DFT results

compound, symmetry, method, bulk modulus [GPa], measured
fluorite-type SrCl2, Fm-3m, optB86b-vdW, 38, "bulk modulus 36.81 GPa (fluorite, single crystal, 298 K, adiabatic, Hill average from single-crystal elastic constants, Brillouin scattering)"
thenardite-type Cd2SiO4, -, "r²SCAN0, Reuss's bound, as under hydrostatic pressure", 130, "bulk modulus 119.5 GPa (by diffraction, on a single crystal)"